With PET-OMat-S (machine-learned potential), we obtain for CrIr3 (Pm-3m) ([111] axis strained uniaxially by +0.75%) a V/N of 14.0 A^3/atom.
Calculations on Ti5C2N3 (Immm) with SevenNet-0 (machine-learned potential) (remark: without LO-TO splitting) yield a highest-frequency Γ mode without LO–TO splitting of 602 1/cm.
With PET-OMAD-S+D3(BJ) (machine-learned potential), we obtain for Ga7InSSe7 (P3m1) (+3% (0001) biaxial strain, out-of-plane dimension fixed) an E(ε) − E(0) of 14.72 meV/atom and a mean in-plane stress σ_∥ (positive = tensile) of 3.186 GPa.
Calculations on Mg4NiPtS8 (C2/m) (+1.6% uniaxial strain along [100]) with r²SCAN yield a V/N of 19.5 A^3/atom.
With DFT-LDA, we obtain for Cu4Ni3Rh (I4/mmm) a magnetic moment per atom of 0.10 μB/atom.
With GGA-PBEsol, we obtain for InRh4Sc2Zn (R-3m) a lowest Γ-point phonon frequency excluding acoustic modes (imaginary reported as negative) of 106.5 1/cm.
Calculations on MgO16P4Sn2Zn (C2/m) with GGA-PBEsol yield a hole effective mass m_h* harmonically averaged over directions of 1.927 m_e.
Calculations on Ca5CrNi2O8 (P4/mmm) with HSE yield a DOS near E_F (about ±0.4 eV) of 0.117 states/eV per atom, a degree of spin polarisation around E_F of -41.96 % and a largest atomic spin magnetic moment of 2.803 μB.
Experiment gives Ni2Sc (Fd-3m) a volume of 13.84 Å³/atom (diffraction). With GGA-PBEsol, we obtain for Ni2Sc (Fd-3m) a V/N of 13.2 A^3/atom.
With DFT-LDA, we obtain for C7BrF4N (Pna21) (at 1 GPa) a calculated E_g (direct) of 2.903 eV.
Calculations on AgF2K (Pmma) with GGA-PBEsol yield a lowest Γ-point phonon frequency excluding acoustic modes (imaginary reported as negative) of -114.2 1/cm.
Calculations on Ti12AlSi5C6 (P-62m) with PET-OMAD-S (machine-learned potential) yield a lowest Γ-point phonon frequency excluding acoustic modes (imaginary reported as negative) of 116.4 1/cm.
With HSE, we obtain for GeHf3Si5 (C2) (with the lattice vectors of Ti3Si5Ge) a calculated bandgap of 0.00 eV.
With HSE, we obtain for V2CoNi2Si4 (P3m1) a magnetic moment per atom of 0.27 μB/atom.
With HSE, we obtain for GaB5N3Sb3 (Cm) (remark: doubtful: it includes the strain energy of another functional's geometry) an E_form of 0.00 eV/atom.
With HSE, we obtain for F12MnSnTl4 (R-3m) (under 6 GPa pressure) a magnetic moment per atom of 0.17 μB/atom.